compound  space group  system  expt.  method  remark  result
Sc2Mn2Ga2C  C2/m  (100) surface, 13.0 Å film  -  DFT-PBEsol  doubtful  work function Φ 4.01 eV
Sb2STe2  R-3m  2D sheet, 1 layer  -  rVV10  -  effective mass of electrons 0.10 m_e
WCoLaNaO6  P21/m  neutral Co vacancy, 40-atom cell  -  DFT (r2SCAN)  -  mean outward NN displacement Δr around the defect 0.110 Å; maximum host-atom displacement 0.284 Å
RhCo3  P4/mmm  -  -  DFT (r2SCAN)  -  magnetization M 1.61 μB per atom
Ga2Zn3Ge3N8  P-4  neutral Ge vacancy (site 2 of 2), 32-atom cell  -  DFT (r2SCAN)  -  cell spin magnetic moment 4 μB; maximum spin magnetic moment on a single atom 0.611 μB
MnSc6As2  P-62m  (10-10) face, 6.2 Å film  -  r2SCAN+rVV10  -  work function Φ 3.11 eV
RhIr2  -  (001)-oriented slab, about 11 Å thick  -  rev-vdW-DF2  -  calculated band gap E_g 0.00 eV
NbTi2C2N  I4mm  neutral Ti vacancy (next to 5 C and 1 N), 30-atom cell, from the pure elements  -  DFT (r2SCAN)  -  formation enthalpy 6.09 eV
Zn3MgSSe3  Cm  neutral Mg vacancy, 32-atom cell, from the pure elements  -  WC  doubtful: it includes the strain energy of another functional's geometry  formation enthalpy 4.95 eV
NiPt5Fe6  Immm  -  -  PET-OMat-S (machine-learned potential)  -  cell volume per atom 13.6 A^3/atom
TaTlSe3  Pnma  (001) face, 14.7 Å film  -  HISS  doubtful: it includes the strain energy of another functional's geometry  γ_surf 0.09 J/m^2
Hg2Cd2Se3Te  P3m1  neutral interstitial H, 32-atom cell, from the pure elements  -  hybrid DFT (HSE06)  doubtful: it includes the strain energy of another functional's geometry  formation enthalpy 1.10 eV
D1a Ni4Mo  -  (101) face, 11.9 Å film  bulk Ni4Mo (I4/m): band gap 0 eV (metallic, no gap)  rev-vdW-DF2  -  calculated band gap E_g 0.00 eV
TaHf2C2N  P3m1  -  -  MACE-MPA-0 (machine-learned potential)  -  cell volume per atom 11.8 A^3/atom
Ga2TiMg  P4/mmm  neutral Ti vacancy, 32-atom cell, from the pure elements  -  SevenNet-0 (machine-learned potential)  doubtful: it relaxed to a cell whose proportions differ from the given one's by over 8%  formation enthalpy 1.42 eV
Pt2RhSc  P4/mmm  Ta dopant on a Sc site, 1 in 8  -  hybrid DFT (HSE06)  -  substitutional energy 0.33 eV